{"formula": "In3GaTeSe3", "sg": "R3m, No. 160", "case": "ε_[11-20] = -2.4%, uniaxial", "xc": "r2SCAN+D3(BJ)", "energy relative to the unstrained structure [meV/atom]": 3.541, "uniaxial stress (tension positive) [GPa]": -1.588}
{"formula": "C4H6I2N2Zn", "sg": "Cmcm, No. 63", "case": "under an applied pressure of 8 GPa", "xc": "HSE06+D3(BJ)", "mean atomic volume [Å³/atom]": 12.1, "expt.": "C4H6I2N2Zn (Cmcm) at ambient pressure: volume 17.37 Å³/atom (220 K, diffraction)"}
{"formula": "Pd3Au2Ga2", "sg": "C2/m, No. 12", "xc": "r2SCAN", "DOS within ~0.2 eV of E_F [states/eV per atom]": 0.357}
{"formula": "scheelite lutetium orthovanadate", "case": "ε_[110] = +2%, uniaxial", "xc": "LDA+U", "computed lowest direct bandgap [eV]": 2.794, "expt.": "unstrained LuVO4 (I41/amd): band gap 3.76 eV (optical absorption)"}
{"formula": "Cs2MnCl5Br", "sg": "I4mm, No. 107", "case": "parallel spin alignment", "xc": "BLYP", "largest single-site spin moment (m_max) [μ_B]": 2.924}
{"formula": "BaYLiTe3", "sg": "Cmcm, No. 63", "xc": "PBEsol", "ΔH_f [eV/atom]": -1.48}
{"formula": "V3Se4", "sg": "P-1, No. 2", "xc": "PBEsol", "DOS within ~0.4 eV of E_F [states/eV per atom]": 0.631, "largest single-site spin moment (m_max) [μ_B]": 1.565}
{"formula": "Al2Se3", "sg": "I41md", "xc": "BLYP", "hole effective mass (harmonic mean over directions) [m_e]": 0.612}
{"formula": "Cu6MgGe", "sg": "Amm2, No. 38", "xc": "PET-OMat-S (machine-learned potential)", "ΔH_f [eV/atom]": -0.03}
{"formula": "Cr3Si-type Mo3Pt", "xc": "r2SCAN+rVV10", "remark": "doubtful", "DOS within ~0.2 eV of E_F [states/eV per atom]": 0.868}
{"formula": "molybdenum", "sg": "Im-3m, No. 229", "xc": "LAK", "computed band gap [eV]": 0.00, "expt.": "band gap 0 eV (a metal, no gap)"}
{"formula": "scandium aluminate", "sg": "P21/m, No. 11", "xc": "GAM", "hole effective mass (harmonic mean over directions) [m_e]": 2.203, "G_H [GPa]": 74.03, "modulus of elasticity (Hill average) [GPa]": 189.1, "Poisson's ratio (Voigt–Reuss–Hill average)": 0.277, "isotropic aggregate V_P [km s⁻¹]": 8.581, "expt.": "ScAlO3 (Pnma): longitudinal speed of sound 9.25 km/s (polycrystal, bulk density 4.15 g/cm3); ScAlO3 (perovskite, Pnma): shear modulus 140 GPa (isotropic aggregate value)"}
{"formula": "Rh4CuZnGa2", "sg": "I4mm, No. 107", "xc": "PET-MAD-S 1.6 (machine-learned potential)", "G_H [GPa]": 82.20, "modulus of elasticity (Hill average) [GPa]": 215.0, "largest normal-mode wavenumber at the simulation cell's Brillouin-zone center [1/cm]": 255.0, "total energy minus that of the P4/mmm configuration in which 100% of pairs are unlike [meV/atom]": 25.61, "Poisson's ratio (Voigt–Reuss–Hill average)": 0.308, "isotropic aggregate V_P [km s⁻¹]": 5.270}
{"formula": "Zr2InN", "sg": "P63/mmc", "case": "+6.75% shear strain between [0001] and [1-100]", "xc": "PBEsol", "computed band gap [eV]": 0.00}
{"formula": "NiPtO3", "sg": "R-3, No. 148", "xc": "sX-LDA", "magnetization M [Bohr magnetons per atom]": 0.00}
{"formula": "Pd2Co13", "sg": "P-1, No. 2", "xc": "r2SCAN", "computed band gap [eV]": 0.00}